Simulation summary

Calculations on IrKS₂(101̄4) surface (R3̄m) with r²SCAN yield an E_vac − E_VBM of 3.77 eV.
Calculations on Co2ZnSi (P4/mmm) with r²SCAN yield a formation energy of -0.27 eV/atom.
Calculations on Ge₃Si (P4̄m2) with r²SCAN yield an atomic volume of 22.0 Å^3/atom.
With HSE, we obtain for Li2B12H12 (Fm-3) a calculated minimum direct band gap of 6.76 eV.
With r²SCAN, we obtain for PuAc₂O₆ (P3̄m1) a G of 48 GPa and an elastic modulus of 129 GPa.
With r²SCAN, we obtain for strontium nitride iodide (Sr₂NI) (R3̄m) a magnetic moment of 0.00 μB per atom.
With r2SCAN+rVV10, we obtain for rock-salt barium sulfide (Fm3̄m) a B_0 of 47 GPa. In the lab, it shows a bulk modulus of 55.1 GPa (high-pressure X-ray diffraction).
With r²SCAN, we obtain for MgCl₆ (P1̄) an atomic volume of 25.7 Å^3/atom.
With r2SCAN+U+rVV10, we obtain for olivine FeMnSiO₄ a magnetic moment of 0.00 μB per atom.
With the RPA on formation and cohesion (on r2SCAN's orbitals), we obtain for Ti₆Si₂B (P6̄2m) (remark: from hcp Ti) an ACFDT-RPA formation energy of -0.65 eV/atom.
Calculations on Co₉Si₄B₂ (I4̄2m) with r²SCAN yield a B_0 of 238 GPa.
Calculations on Sn₂Ga₃Ir₆B₂ (P6̄2m) with the RPA on formation and cohesion (on r2SCAN's orbitals) (remark: from white Sn) yield an ACFDT-RPA formation energy of -0.40 eV/atom.
Calculations on B20 manganese monosilicide(100) surface with r²SCAN yield a WF of 4.37 eV.
Calculations on rock-salt strontium oxide (Fm3̄m) with the RPA on formation and cohesion (on r2SCAN's orbitals) yield an ACFDT-RPA formation energy of -3.03 eV/atom and a RPA cohesive energy of 5.03 eV/atom. As measured, SrO (Fm-3m) has a formation enthalpy of -592 kJ/mol (NaCl type, 298 K) and a cohesive energy of 5.199 eV per atom (rock salt).
With PBEsol+DMFT at 600 K with a fixed double counting, paramagnetic, we obtain for Mn₂TaB₄ (Immm) a DMFT-calculated electronic gap of the paramagnet of 0.0 eV, a max. local √⟨m_z²⟩ (DMFT) of 2.48 Bohr magnetons and a long-time μ_loc (DMFT) of 1.73 Bohr magnetons.
With r²SCAN, we obtain for V₅Ti (P1̄) an atomic volume of 14.0 Å^3/atom.